First-principles data

| Crystal | Space group | Case | Functional | Result | measured |
|---|---|---|---|---|---|
| Al4La | I4/mmm, no. 139 | neutral V_Al (5-fold site), simulation box of 25 atoms | DFT (PBEsol) | density of states within about 0.4 eV of the Fermi level 0.467 states/eV per atom | - |
| CdZnSSe | Pm | - | MS-PBEl | calculated smallest direct gap 1.344 eV | Cd0.5Zn0.5S0.5Se0.5 (wurtzite, P63mc): band gap = 2.45 eV (film, 300 K, optical transmission) |